Computed values

Q: What does HSE06@PBE give for ordered Hf0.6Zr0.4S0.6Se1.4 in P3m1, trigonal (biaxially strained by +0.75% in the (0001) plane)?
A: The computed smallest direct gap is 1.984 eV.

Q: What does r²SCAN give for ThGeO4 in I41/a?
A: The conduction-band effective mass is 0.67 mₑ.

Task: estimate the GGA-PBEsol result for cubic indium nitride.
Answer: aggregate shear-wave velocity VS 2.767 km/s and Debye temperature from elastic wave velocities 370.9 K
Measurements on InN (P63mc) find a Debye temperature of 660 K (calorimetric, fit over narrow temperature range, heat capacity Debye fit).

Q: What does GGA-PBE give for CdTiO3 in R3c?
A: The computed smallest direct gap is 2.484 eV.
Measurements on CdTiO3 (Pnma) find a band gap of 2.8 eV (powder, diffuse reflectance).

Task: estimate the r²SCAN result for Co in Fm-3m.
Answer: average volume per atom 10.8 Å³/atom
When Co (Fm-3m) is measured, the volume is 11.17 Å³/atom (diffraction).

Q: What does WC give for ordered Ga0.75Al0.25As in P3m1, trigonal?
A: The computed smallest direct gap is 0.596 eV.
When Ga0.75Al0.25As (alloy, F-43m) is measured, the band gap is 1.81 eV (film, 300 K, direct, reflectivity).

Task: estimate the GGA-PBE result for zinc-blende AlAs in F-43m (at 6 GPa) (remark: without LO-TO splitting).
Answer: highest-frequency Γ mode without LO–TO splitting 377 cm-1
In experiments on AlAs (zinc blende, F-43m) at ambient pressure, the highest zone-centre phonon is 363 cm⁻¹ (Raman).

Q: What does r²SCAN give for rhombohedral potassium niobate in R3m, rhombohedral?
A: The lowest zone-center optical phonon frequency (negative if imaginary) is 187.0 cm-1.

Task: estimate the PET-OMAD-S (machine-learned potential) result for A-type lanthanum oxide (biaxially strained by +1.6% in the (0001) plane) (remark: doubtful: it relaxed to a cell whose proportions differ from the given one's by over 8%).
Answer: total energy per atom referenced to zero strain 8.043 meV atom⁻¹ and mean biaxial stress (tension positive) 4.432 GPa

Task: estimate the r²SCAN result for TaSi3C2Ge2 in P3m1, trigonal.
Answer: lowest zone-center optical phonon frequency (negative if imaginary) 51.16 cm-1

Q: What does GGA-PBEsol give for an isolated sheet of WAsBr (biaxially strained in plane by -1%)?
A: The D(E) averaged from about 0.2 eV below to about 0.2 eV above EF is 0.216 states/eV per atom, the total energy per atom referenced to zero strain is 2.434 meV atom⁻¹ and the mean normal membrane stress (tension positive) is -1.228 N/m.

Q: What does PET-MAD-S 1.6 (machine-learned potential) give for SrPbF4 in P4/mmm, tetragonal?
A: The lowest zone-center optical phonon frequency (negative if imaginary) is 76.77 cm-1.

Task: estimate the GGA-PBEsol result for PbCdS2O6 in Pm (-0.75% biaxial strain in the (001) plane).
Answer: average volume per atom 13.3 Å³/atom

Q: What does GGA-PBEsol give for ordered NbWAs1.5P2.5 in Cm, monoclinic (-2% [010] uniaxial strain)?
A: The total energy per atom referenced to zero strain is 5.069 meV atom⁻¹ and the uniaxial tensile stress (negative in compression) is -5.127 GPa.

Q: What does LDA (VWN) give for SrPdZnGe2 in I-4m2, tetragonal (+3% [100] uniaxial strain)?
A: The D(E) averaged from about 0.2 eV below to about 0.2 eV above EF is 0.350 states/eV per atom.

Task: estimate the MACE-MPA-0 (machine-learned potential) result for HfTi2C3 in P-3m1.
Answer: formation enthalpy -0.88 eV atom⁻¹

Task: estimate the PBEsol+U result for CrVO4 (chromium vanadate) in P-421m, tetragonal.
Answer: net magnetization 0.50 μB/atom

Task: estimate the GGA-PBEsol result for SnC (tin carbide) in P63mc, hexagonal.
Answer: conduction-band effective mass 0.08 mₑ

Task: estimate the r²SCAN result for Hf3N4 in I-43d.
Answer: bulk elastic modulus 149 GPa
Experiment gives Hf3N4 (cubic (c-Hf3N4), I-43d) a bulk modulus of 227 GPa.

Q: What does GGA-PBE give for Fe2Co3Au3 in P-4m2, tetragonal (fixed Fe2Co3Cu3 cell) (remark: doubtful: the k-mesh, or the interpolation on it, may be too coarse)?
A: The D(E) averaged from about 0.2 eV below to about 0.2 eV above EF is 0.752 states/eV per atom and the spin polarisation near the Fermi level is -63.82 %.

Q: What does r²SCAN give for ordered RuGe0.5Si0.5 in P21, monoclinic (remark: without LO-TO splitting)?
A: The highest-frequency Γ mode without LO–TO splitting is 426 cm-1.

Task: estimate the MEAM (force field) result for alpha-Ti in P63/mmc.
Answer: lowest zone-center optical phonon frequency (negative if imaginary) 170.4 cm-1

Q: What does SevenNet-0 (machine-learned potential) give for Bi2O3 (bismuth oxide) in R-3c, rhombohedral?
A: The formation enthalpy is -1.24 eV atom⁻¹.
As measured, Bi2O3 (P21/c) has a formation enthalpy of -137.1 kcal/mol (291 K).

Task: estimate the GGA-PBEsol result for Li2S (lithium sulfide) in Fm-3m, cubic (fixed Li2Se cell).
Answer: orientationally averaged effective hole mass (harmonic average) 0.761 mₑ